Calculated properties

monoclinic ordered Zr₀.₅Ti₀.₅SiGe (space group P2)
functional: PBEsol
a-axis lattice constant: 6.156 Å
unit cell dimension b: 5.016 Å
c lattice constant: 6.166 Å

tetragonal LaRu₂P₂(101) surface (space group I4/mmm), 11.3 Å film
functional: PET-MAD-S 1.6 (machine-learned potential)
surface energy: 1.6 J m-2

rhombohedral FePd(112̄0) surface (space group R3̄m), 5.3 Å film
functional: LDA
E_vac − EF: 4.6 eV

NiAs-type CrSb(112̄0) surface (space group P6₃/mmc), 7.9 Å film
functional: SevenNet-0 (machine-learned potential)
surface energy: 0.9 J m-2

trigonal LiNiO₆I(112̄0) surface (space group P312), 5.0 Å film
functional: vdW-DF2
remark: doubtful: it includes the strain energy of another functional's geometry
surface energy: 1.2 J m-2

HfSnTe₂Se₂, 2D slab
functional: RPBE
remark: doubtful
E_vac − EF: 5.5 eV

monoclinic InGaAlSb₃(010) surface (space group Cm), 6.6 Å film
functional: r²SCAN
calculated lowest direct band-gap energy E_dir: 0.466 eV

CoIr2Ni5Si8 (space group Pm)
functional: r²SCAN
average bond length from Ir to its 10 closest atoms: 2.570 Å

tetragonal HfSnGe₂O₈ (space group I4̄), neutral Sn on the Ge site (site 1 of 2), 24-atom cell
functional: revPBE
calculated largest gap near EF: 1.840 eV
calculated E_LUMO − E_HOMO: 1.840 eV

rhombohedral LaScBiAlO₆ (space group R3)
functional: AM05
remark: doubtful
orientationally averaged effective hole mass (harmonic average): 2.622 m_e

tetragonal ordered NiSe₀.₅Te₀.₅ (space group P4mm)
functional: PBE+D3(BJ)
density of states within about 0.2 eV of the Fermi energy: 0.908 states/eV per atom
average Fermi velocity: 3.612 10⁵ m/s
GH: 31.14 GPa
E_Hill: 78.63 GPa
c11: 105.5 GPa
c12: 46.33 GPa

orthorhombic YSc₂N₃(001) surface (space group Cmcm), 11.7 Å film
functional: PBE
calculated lowest direct band-gap energy E_dir: 0.266 eV

L21 MnAu₂Al
functional: PBEsol
atomic volume: 16 Å³ per atom

orthorhombic TiNbSi₄(110) surface (space group F222), 6.2 Å film
functional: PBE
E_vac − EF: 4.2 eV

Mg2CaCl6 (space group C2/m), sheet, 2 layers
functional: PBEsol+D3(BJ)
calculated lowest direct band-gap energy E_dir: 5.345 eV

HfZrV2S8, sheet
functional: PW91
density of states within about 0.4 eV of the Fermi energy: 0.451 states/eV per atom
spin polarization near EF: 88.19 %
largest atomic spin magnetic moment: 1.213 μ_B
enthalpy of mixing from the two-dimensional end members HfVS₄ and ZrVS₄ of the same structure type: 0.143 meV atom⁻¹

trigonal MgGeN₂(112̄0) surface (space group P3m1), 6.4 Å film
functional: PBEsol
calculated energy band gap: 1.1 eV
experiment: MgGeN2 (Pna21): band gap = 4.28 eV (film, optical transmittance)

cubic Ge₃N₄ (space group I4̄3d), Bi incorporated on the Ge sublattice, 1 in 12
functional: PBEsol
a-axis lattice constant: 6.935 Å
mean dopant–neighbour distance over the 4 closest atoms: 2.174 Å
ΔV/V (per-atom volumes): 4.361 %

AlBN2 (space group R3m), (11-20) surface, 7.2 Å film
functional: PBE
electron affinity (EA): 3.0 eV

monoclinic CuP₂(001) surface (space group P2₁/c), 13.7 Å film
functional: PBE
remark: doubtful: it includes the strain energy of another functional's geometry
surface energy: 1.2 J m-2

HfGeO4 (space group I41/a), Sb substituting for Ge, 1 in 4
functional: PBE
a-axis lattice constant: 4.979 Å
c lattice constant: 10.61 Å
mean dopant–neighbour distance over the 4 closest atoms: 2.023 Å
ΔV/V (per-atom volumes): 3.904 %

rhombohedral ordered YSc₀.₅In₀.₅N₂(112̄0) surface (space group R3̄m), 5.1 Å film
functional: PET-OMAD-S (machine-learned potential)
surface energy: 2.3 J m-2

Pt2GeSi (space group Pmc21), As substituting for Ge, 1 in 8
functional: PBEsol
a-axis lattice constant: 3.671 Å
unit cell dimension b: 6.006 Å
c lattice constant: 5.669 Å
mean dopant–neighbour distance over the 8 closest atoms: 2.680 Å
ΔV/V (per-atom volumes): 0.462 %

orthorhombic B₅N₂P₃ (space group Imm2)
functional: PBE+D3(BJ)
remark: doubtful: it includes the strain energy of another functional's geometry
E_form: -0.4 eV atom⁻¹

monoclinic SnPtS₄ (space group C2/m), 2D slab, 4 layers
functional: LDA
calculated lowest direct band-gap energy E_dir: 0.782 eV

MgZnTe2 (space group R3m)
functional: PET-OMat-S (machine-learned potential)
atomic volume: 32 Å³ per atom

rhombohedral ScAl₃O₆ (space group R3)
functional: PBEsol
c44: 117.2 GPa
Poisson's ratio (Hill): 0.268
vL (polycrystal): 9.750 km s⁻¹
polycrystalline shear wave velocity: 5.486 km s⁻¹
Debye temperature from elastic constants: 866.0 K

CrNb3S6 (space group P6322), neutral S vacancy, 40-atom cell
functional: PBEsol
density of states within about 0.4 eV of the Fermi energy: 0.292 states/eV per atom
spin polarization near EF: 47.86 %
total magnetic moment per cell: 12.05 μ_B
largest atomic spin magnetic moment: 2.720 μ_B

trigonal FePtNi(112̄0) surface (space group P3m1), 6.7 Å film
functional: EAM (force field)
surface energy: 2.5 J m-2

trigonal Ni₂Ge₃(101̄0) surface (space group P3̄m1), 3.5 Å film
functional: WC
remark: doubtful: it includes the strain energy of another functional's geometry
surface energy: 1.5 J m-2

NbSnS2 (space group P63/mmc), neutral Nb vacancy, 32-atom cell, from the pure elements
functional: PET-MAD-S 1.6 (machine-learned potential)
E_f: 4.9 eV

monoclinic Ta₂NbC₃ (space group C2/m), P incorporated on the C sublattice (site 2 of 2), 1 in 15
functional: PBEsol
density of states within about 0.4 eV of the Fermi energy: 0.344 states/eV per atom